{"formula": "Lu₂(CN₂)₃", "sg": "P6/mmm", "xc": "r²SCAN", "bulk elastic modulus [GPa]": 83}
{"formula": "YCI", "sg": "C2/m", "measured": "bulk modulus 37 GPa (layered monoclinic C2/m, 300 K, neutron powder diffraction under pressure)", "xc": "r²SCAN+rVV10", "bulk elastic modulus [GPa]": 31}
{"formula": "ordered SrMg₂Sb₀.₅As₁.₅", "sg": "P-3m1", "xc": "r²SCAN+rVV10", "bulk elastic modulus [GPa]": 50}
{"formula": "Li3Mn2N2", "sg": "Pmma", "xc": "r²SCAN", "bulk elastic modulus [GPa]": 69}
{"formula": "InAs3O9", "sg": "P21/c", "xc": "r²SCAN", "bulk elastic modulus [GPa]": 20}
{"formula": "Sn7GeO16", "sg": "Immm", "xc": "r²SCAN", "bulk elastic modulus [GPa]": 210}
{"formula": "Li₂Ni₂(SO₄)₃", "sg": "C2/c", "xc": "r²SCAN+U", "bulk elastic modulus [GPa]": 74}
{"formula": "sodium rhodium silicide NaRhSi", "sg": "P4/nmm", "xc": "r²SCAN", "bulk elastic modulus [GPa]": 58}
{"formula": "MgSb₂S₄", "sg": "C2/m", "xc": "r²SCAN", "bulk elastic modulus [GPa]": 21}
{"formula": "CaY₃Sb₄S₁₂", "sg": "Pm", "xc": "r²SCAN+rVV10", "bulk elastic modulus [GPa]": 48}
{"formula": "CdAl₄P₄Se", "sg": "R3m", "xc": "r²SCAN", "bulk elastic modulus [GPa]": 82}
{"formula": "BiAsO₄", "sg": "P2₁/m", "xc": "r²SCAN+rVV10", "bulk elastic modulus [GPa]": 58}
{"formula": "gallium aluminum arsenide Ga₂Al₇As₉", "sg": "P31m", "xc": "r²SCAN+rVV10", "bulk elastic modulus [GPa]": 77}
{"formula": "KY2Zr3N6", "sg": "P-3m1", "xc": "r²SCAN+rVV10", "bulk elastic modulus [GPa]": 163}
{"formula": "CrC₁₆S₇F₄₈", "sg": "P1", "xc": "r²SCAN+rVV10", "bulk elastic modulus [GPa]": 12}
{"formula": "MgSc₂Se₄ spinel", "xc": "r²SCAN+rVV10", "bulk elastic modulus [GPa]": 65}
{"formula": "RbBa₂Pt₈ intermetallic", "sg": "Cm", "xc": "r²SCAN", "bulk elastic modulus [GPa]": 121}
{"formula": "magnesium ruthenium fluoride Mg₂RuF₆", "sg": "P4₂/mnm", "xc": "r²SCAN", "bulk elastic modulus [GPa]": 112}
{"formula": "platinum tin telluride PtSnTe", "sg": "Pca2₁", "xc": "r²SCAN+rVV10", "bulk elastic modulus [GPa]": 112}
{"formula": "Na₂BaCuGaSi₃", "sg": "Pmn2₁", "xc": "r²SCAN", "bulk elastic modulus [GPa]": 35}
{"formula": "Sc₆Hf₄C₈Bi", "sg": "P2/m", "xc": "r²SCAN", "bulk elastic modulus [GPa]": 118}
{"formula": "cobalt aluminum silicide Co₄Al₅Si", "sg": "P3m1", "xc": "r²SCAN", "bulk elastic modulus [GPa]": 153}
{"formula": "Ni5Zn3Ga2", "sg": "C2/m", "xc": "r²SCAN", "bulk elastic modulus [GPa]": 173}
{"formula": "indium selenide In₃Se", "sg": "R-3m", "xc": "r²SCAN+rVV10", "bulk elastic modulus [GPa]": 42}